MgS in F-43m was studied in DFT-HSE06, where its calculated energy gap equals 4.5 eV.
Within MACE-MPA-0+D3(BJ) (machine-learned potential), CuMn2InS4 in I-42m is found to have a bulk modulus B of 64 GPa.
ZnSiO3 in R-3c was studied in MACE-MPA-0 (machine-learned potential), where its mean atomic volume equals 11 A^3/atom. In the lab, ZnSiO3 (C2/c) shows a volume of 11.05 Å³/atom (diffraction).
Within SevenNet-l3i5 (machine-learned potential), YPtInAl4 in P4/mmm is found to have a lowest q = 0 optical phonon frequency ν_opt (minus sign if imaginary) of 48.71 cm-1.
ordered K0.2Na0.8Br in R-3m (on the lattice of KNa4Cl5) was studied in PET-MAD-S 1.6 (machine-learned potential) (remark: without LO-TO splitting), where its highest Γ-point phonon frequency equals 248 cm-1.
Within RPA@r²SCAN, Cd2SO in P-4m2 (remark: doubtful: the cell and its end members may not have kept one structure) is found to have a formation energy referenced to the F-43m phases of CdS and CdO of 57.80 meV per atom.
BaTa2O6 in Pbam was studied in N12 (remark: without LO-TO splitting), where its highest Γ-point phonon frequency equals 842 cm-1.
Within GAM, B2NP in Pmc21 (-1.2% biaxial strain in the (100) plane) is found to have a mean atomic volume of 8 A^3/atom.
In4BiSb3 in I4mm (at 0.5 GPa) was studied in DFT-r2SCAN, where its DOS within ~0.2 eV of EF equals 0.299 states/eV per atom.
Within PET-OMat-S (machine-learned potential), Rb3AlH6 in Fm-3m is found to have a longitudinal sound speed in the polycrystalline material of 3.648 km/s, a transverse acoustic velocity vT in polycrystalline form of 2.024 km/s and a θD from elastic constants of 258.0 K.
Zr3Au2Cd in P4/mmm was studied in PET-OMat-S (machine-learned potential), where its arithmetic mean of the Voigt and Reuss shear moduli equals 27.40 GPa, its E_VRH equals 75.63 GPa, its elastic stiffness constant C11 equals 111.8 GPa, its elastic stiffness constant C12 equals 98.79 GPa, its elastic stiffness constant C13 equals 95.89 GPa and its elastic stiffness constant C33 equals 151.7 GPa.
LuRhF6 in R-3 was studied in PET-MAD-S 1.6+D3(BJ) (machine-learned potential), where its arithmetic mean of the Voigt and Reuss shear moduli equals 23.19 GPa, its E_VRH equals 52.78 GPa, its elastic stiffness constant C11 equals 45.02 GPa, its elastic stiffness constant C12 equals -3.55 GPa, its elastic stiffness constant C13 equals 24.50 GPa and its elastic stiffness constant C33 equals 72.94 GPa.
Within DFT-r2SCAN, Al3PAsSb in P3m1 (remark: without LO-TO splitting) is found to have a highest Γ-point phonon frequency of 445 cm-1.
Within DFT-PBEsol, CaLi2In in Fm-3m is found to have a bulk resistivity at room temperature of 35 micro-ohm cm.
Pt2Mo-type VNi2 (-2.4% biaxial strain in the (001) plane) was studied in DFT-r2SCAN, where its DOS within ~0.2 eV of EF equals 0.748 states/eV per atom, its mean carrier speed at the Fermi energy equals 3.866 10⁵ m/s, its E(ε) − E(0) equals 18.77 meV per atom and its average in-plane normal stress (+ tensile, − compressive) equals -11.68 GPa.
Ga2PBi in I-42d was studied in PET-MAD-S 1.6 (machine-learned potential), where its enthalpy of formation equals -0.2 eV/atom.
Within DFT-PBEsol, Na4Ni3Pd3 in Cm is found to have a formation energy referenced to the Immm phases of Na2Pd3 and Na2Ni3 of -7.110 meV per atom, a ν_VRH of 0.321, a longitudinal sound speed in the polycrystalline material of 4.078 km/s, a transverse acoustic velocity vT in polycrystalline form of 2.095 km/s and a θD from elastic constants of 264.1 K.
Cd2Hg4SeS5 in Cm was studied in AM05, where its mean atomic volume equals 26 A^3/atom.
TaMoRu3Pt3 in P-6m2 was studied in PET-OMAD-S (machine-learned potential), where its arithmetic mean of the Voigt and Reuss shear moduli equals 135.8 GPa, its E_VRH equals 352.8 GPa, its elastic stiffness constant C11 equals 458.4 GPa, its elastic stiffness constant C12 equals 202.0 GPa, its elastic stiffness constant C13 equals 190.6 GPa and its elastic stiffness constant C33 equals 555.1 GPa.
Within vdW-DF3-opt2, wurtzite ZnS in P63mc (+6.75% shear strain between [1-100] and [0001]) is found to have a calculated energy gap of 1.9 eV. In the lab, unstrained ZnS (2H, P63mc) shows a band gap of 3.91 eV (2 K, gap at Gamma).
Ba2PSbO6 in Fm-3m was studied in DFT-HSE06, where its calculated minimum direct energy gap equals 3.905 eV and its harmonic average of the effective mass of holes over crystal directions equals 0.764 m₀.
F in R-3m was studied in HSE06+D3 (remark: doubtful: two programs disagree under rVV10), where its mean atomic volume equals 16 A^3/atom.
Within r²SCAN+D3(BJ), MgCaO2 in R-3m (-1.6% biaxial strain in the (0001) plane) is found to have a static dielectric constant κ of 12.
Within HSE06+D3(BJ), GaAl2Te3 in C2/m is found to have a bulk modulus B of 29 GPa.